First-principles data

When potassium zinc fluoride (K3ZnF6) in P-1 is calculated with PET-MAD-S 1.6 (machine-learned potential), the volume is 16.2 Å³ per atom. When the Nb-Rh compound NbRh2 in Cmcm is calculated with r2SCAN+rVV10, the volume is 14.9 Å³ per atom. When MnWO4 (P2/c) is measured, the volume is 11.58 Å³/atom (diffraction). We ran DFT (PBEsol) on manganese tungsten oxide (MnWO4) in P-1 (remark: not the ground state; doubtful: it relaxed to a cell whose proportions differ from the given one's by over 8%) and found that its volume is 11.2 Å³ per atom. When barium yttrium silver sulfide (Ba2YAg5S6) in C2/m ((010)-plane biaxial strain: +0.5%) is calculated with DFT (r2SCAN), the volume is 23.4 Å³ per atom.